Calculated properties

crystal & space group & system & method & remark & result & observed \\
\hline
Sc2AlN3 & #15 & - & DFT (PBEsol) & - & B_0 221 GPa & - \\
MgCuZnO3 & #156 & (11-20) face, 9.6-Å-thick slab & DFT (PBEsol) & - & average nearest-neighbor distance 1.898 Å; film thickness t from the outermost nuclear positions 8.145 Å; shortest interatomic distance 1.815 Å & - \\
TaMo3S6Se2 & #44 & - & r²SCAN+rVV10+SOC & doubtful & electronic DOS in a window of about ±0.4 eV centered on the Fermi energy 0.223 states/eV per atom & - \\
Ta2PdSe6 & #12 & nanosheet, 1-layer & r²SCAN+D3(BJ) & - & vacuum work function 5.2 eV & - \\
alpha-cristobalite GeO2 & P41212 & (001) surface, 11.0 Å film & r²SCAN+rVV10 & - & VBM depth below vacuum 8.5 eV & - \\
Al2Ga3P5 & I-4m2 & (100) surface, 3.9 Å film & DFT (PBE) & - & VBM depth below vacuum 5.8 eV & - \\
ordered Ga0.8Al0.2Sb & #8 & Si incorporated on the Sb sublattice (SiSb) (site 1 of 5), substituted fraction x = 1/15 & SCAN & doubtful: it includes the strain energy of another functional's geometry & substitution energy 0.7 eV & - \\
InGaAsSb & #160 & neutral As on the Sb site (AsSb), 28-atom supercell & DFT (PBE) & - & electronic DOS in a window of about ±0.4 eV centered on the Fermi energy 0.108 states/eV per atom & - \\
CdBiS2Br & #12 & - & MACE-MPA-0 (machine-learned potential) & - & V/N 26 Å³ per atom & volume = 24.94 Å³/atom (293 K, diffraction) \\
cubic silver(I) oxide & - & (111) face, 5.4-Å-thick slab & r2SCAN meta-GGA & - & CBM depth below vacuum 4.6 eV & - \\
HfTa2Nb2C5 & #44 & - & PET-OMAD-S (machine-learned potential) & - & softest optical mode frequency at q = 0 (negative if unstable) 94.68 cm^-1 & - \\
zinc-blende AlP & F-43m & (110) surface, 9.7 Å film & PBE+D3 & doubtful: it includes the strain energy of another functional's geometry & surface energy per unit area 1.1 J/m^2 & - \\
Zr3TiO8 & Fmm2 & Cl substituting for O (3-fold site), 1 in 16 & DFT (PBE) & doubtful: it relaxed to a cell whose proportions differ from the given one's by over 8% & net spin magnetisation per cell 1 μ_B; maximum site-projected spin moment 0.750 μ_B & - \\
TaW2MoN4 & P3m1 & neutral Ta vacancy, 32-atom cell, from the pure elements & PET-OMat-S (machine-learned potential) & - & E_form 1.3 eV & - \\
rock salt neodymium monosulfide & - & neutral vacancy on the Nd sublattice (VNd), S-rich environment, 32 atoms per supercell & DFT (PBEsol) & - & E_form -1.1 eV & - \\
LiBi4Sb4InTe14 & P2/m & - & PBE+D3(BJ) & - & avg. distance from Bi to its 6 NNs 3.136 Å; avg. distance from Sb to its 6 NNs 3.098 Å & - \\
NbSe2Br2 & #2 & nanosheet, 2L & DFT-LDA & - & calculated direct band gap 0.898 eV & - \\
WSeTe & - & sheet & DFT (PBEsol) & - & lattice parameter a 3.381 Å; average nearest-neighbor distance 2.592 Å; vertical height h between the lowest and highest atoms 3.487 Å; avg. distance from W to its 6 NNs 2.619 Å & - \\
Mg2TiGeO6 & R3 & neutral Cu interstitial, 40-atom cell, from the pure elements & DFT (PBEsol) & doubtful & E_form 4.1 eV & - \\
Ru3Ni & Pmmm & (110) surface, 8.6 Å film & DFT (PBE) & doubtful: it includes the strain energy of another functional's geometry & surface energy per unit area 2.2 J/m^2 & - \\
LiVF4 & #88 & (110) face, 5.1-Å-thick slab & DFT (PBEsol) & - & average nearest-neighbor distance 1.889 Å; film thickness t from the outermost nuclear positions 5.637 Å; shortest interatomic distance 1.765 Å & - \\
BaAlSi & P-6m2 & (11-20) surface, 8.6 Å film & DFT (PBEsol) & - & vacuum work function 3.4 eV & - \\
graphite (C) & P63/mmc & sheet, 5 layers & rev-vdW-DF2 & doubtful & vacuum work function 4.5 eV & C (graphene monolayer, P63/mmc): work function = 4.4 eV (monolayer, UPS) \\
TeO2 & P43212 & neutral Te vacancy, 24-atom cell, Te-rich & PBE+D3(BJ) & doubtful: it includes the strain energy of another functional's geometry & E_form 5.6 eV & - \\